Simulation summary

We ran PBEsol on thortveitite-type Co2P2O7 and found that its mean atomic volume is 10.6 Å3/atom. Experiment gives it a volume of 11.36 Å³/atom (298 K, diffraction). We ran HSEsol on the (001) surface of TaNiGe (Pnma) (10.7 Å film) and found that its computed electronic band gap is 0.00 eV. When Ti2Te3 (R-3) is calculated with PBEsol, the D(E) averaged from about 0.4 eV below to about 0.4 eV above E_F is 0.711 states/eV per atom. When the Ni2AlP (010) surface (P21/c) (slab thickness = 5.4 Å) is calculated with r2SCAN, the avg. NN distance r_NN is 2.234 Å, the film thickness t from the outermost nuclear positions is 5.072 Å and the shortest interatomic contact is 2.139 Å. We ran r2SCAN on a neutral O vacancy (next to 2 Hf and 1 Nb) in TiHf2NbO8 (Cmmm) (24-atom cell, from the pure elements) (remark: doubtful: the cell's symmetry or starting geometry may have kept it from a lower structure) and found that its defect formation energy is 7.10 eV. We ran r2SCAN on ScTiTaO6 (P42nm) and found that its cell length a is 4.714 Å, its unit cell dimension c is 9.237 Å, its density is 5.982 g cm⁻³, its avg. NN distance r_NN is 1.982 Å and its shortest interatomic contact is 1.966 Å. When the BaMnF4 (010) surface (Cmc21) (slab thickness = 15.1 Å) is calculated with r2SCAN+rVV10 (remark: not the ground state), the maximum site-projected spin moment is 4.381 μ_B. When La4SbSeS2 (Pmmm) is calculated with PBEsol, the mean atomic volume is 27.6 Å3/atom. When a neutral nitrogen vacancy (VN) (site 1 of 2) in La3Si2N3O4 (I-4m2) (vs. pure elements, 48 atoms/cell) is calculated with PET-OMAD-S (machine-learned potential), the defect formation energy is 0.56 eV. We ran LDA on a neutral germanium vacancy (VGe) (site 3 of 7) in ordered Sn0.125Ge0.875Se0.875Te0.125 (Pm) (vs. pure elements, 32 atoms/cell) (remark: doubtful: the cells may differ in a second way, such as a distortion that only some of them made, so their differences needn't come from the stated change) and found that its defect formation energy is 0.61 eV. We ran WC on the CaFe2SiP (100) surface (I4mm) (slab thickness = 3.9 Å) (remark: doubtful: it includes the strain energy of another functional's geometry) and found that its surface energy γ is 2.00 J m-2. We ran r2SCAN+SOC on the Hf3Ti2C2N3 (010) surface (Imm2) (slab thickness = 6.7 Å) and found that its D(E) averaged from about 0.2 eV below to about 0.2 eV above E_F is 0.277 states/eV per atom. When S substituting for O in Fe3AuO (Cmcm) (1 in 6) is calculated with PBEsol, the energy of substitution is 1.62 eV. We ran r2SCAN on the CaTl3 (311) surface (Pm-3m) (slab thickness = 8.6 Å) and found that its electron work function is 3.25 eV. When cubic Ti3Sb is calculated with LDA, the D(E) averaged from about 0.4 eV below to about 0.4 eV above E_F is 1.528 states/eV per atom. When AuCoO2 (P63/mmc) is calculated with LDA, the computed gap between the highest occupied and lowest unoccupied levels is 0.035 eV. We ran PBEsol on La substituting for Sr in BaSr4Ca4 (I4/mmm) (1 in 12) and found that its D(E) averaged from about 0.4 eV below to about 0.4 eV above E_F is 1.464 states/eV per atom. When KRhO2 (R-3m) is calculated with HSE06, the computed width of the largest electronic gap close to E_F is 3.255 eV and the computed gap between the highest occupied and lowest unoccupied levels is 3.255 eV. We ran r2SCAN+SOC on the Pt2AuZn6 (100) surface (C2/m) (slab thickness = 8.1 Å) (remark: doubtful: it includes the strain energy of another functional's geometry) and found that its surface energy γ is 1.47 J m-2. We ran WC on Sr2Mg6Zn3 (P-62m) and found that its D(E) averaged from about 0.4 eV below to about 0.4 eV above E_F is 0.585 states/eV per atom. We ran PBE0 on a niobium-on-silicon substitution (NbSi) (site 2 of 2) in SiSe2 (P21/c) (1 in every 8 substituted) and found that its computed width of the largest electronic gap close to E_F is 2.311 eV, its computed gap between the highest occupied and lowest unoccupied levels is 2.311 eV, its net magnetic moment of the simulation cell (spin only) is 1 μ_B and its maximum site-projected spin moment is 0.767 μ_B. Experiment gives undoped SiSe2 (phase not stated) a band gap of 2.4 eV. When ordered In0.6Ga0.4Te (I4/mmm) is calculated with PET-OMat-S (machine-learned potential), the G_Hill is 17.84 GPa, the isotropic Young's modulus in the Voigt–Reuss–Hill (VRH) scheme is 46.46 GPa, the C11 is 61.68 GPa, the C12 is 26.09 GPa, the C13 is 28.21 GPa and the C33 is 64.08 GPa. We ran SOGGA on the (010) surface of Cr2O3 (Immm) (7.7 Å film) (remark: not the ground state) and found that its surface energy γ is 1.15 J m-2. We ran HSE06 on Hg8N4I3Cl (P-3m1) (remark: doubtful: the cell and its end members may not have kept one structure) and found that its mixing energy relative to Hg2NCl and Hg2NI in the P63/mmc structure is 1.849 meV per atom.